DFT results

At the HSE level, a (001) slab of W2Pt4Ni3 in C2/m (15.1 Å thick layer) shows a calculated band gap of 0.0 eV. According to r²SCAN, a (0001)-oriented film of La2Pd6P (roughly 11 angstroms thick, using the ordered phase's crystallographic axes, outermost palladium atoms replaced by copper) has a calculated band gap of 0.0 eV. According to HSE06+D3, an atomically thin sheet of TiS2I2 in P-1 (1-layer slab) has a calculated band gap of 1.8 eV. According to HSE12s, a (001)-oriented film of PdIn (thickness of about 10 Å, with substitution of the outermost In by Al) has a calculated band gap of 0.0 eV. At the HSE level, Cd2SnS4 in I-42m shows a calculated band gap of 2.7 eV. At the r²SCAN level, a (110) slab of Pt4Pd5Zn in Pmmm (6.7 Å thick layer) shows a calculated band gap of 0.0 eV. At the HSE level, Sr6NiPt in P312 shows a calculated band gap of 0.0 eV. According to HISS, a (11-20) slab of La2CuSi in R3m (8.4 Å thick layer) has a calculated band gap of 0.0 eV. According to GGA-PBEsol, barium molybdate (BaMoO4) in P21/m has a calculated band gap of 4.1 eV. As measured, BaMoO4 (I41/a) has an optical gap of 4.43 eV (at an unstated temperature, by optical absorption, on a single crystal). According to mBEEF, a (101) slab of ScZrTe in P4/nmm (10.9 Å thick layer) has a calculated band gap of 0.0 eV. At the HSE level, the (100) surface of Ni5Zn2As in I4/mmm (3.6 Å film) shows a calculated band gap of 0.0 eV. At the HSE level, Rb2AgCl7 in C2/m shows a calculated band gap of 1.8 eV. According to r²SCAN, a (110) slab of Rh3Cu4 in I4/mmm (7.5 Å thick layer) has a calculated band gap of 0.0 eV. According to HSE, Sr2BaCd3Pb2Te8 in C2/m has a calculated band gap of 0.7 eV. According to HLE16, Na2MnBr2Cl2 in Pmm2 has a calculated band gap of 3.6 eV. At the HSE level, a (100) slab of ScAgGa in Immm (6.7 Å thick layer) shows a calculated band gap of 0.0 eV.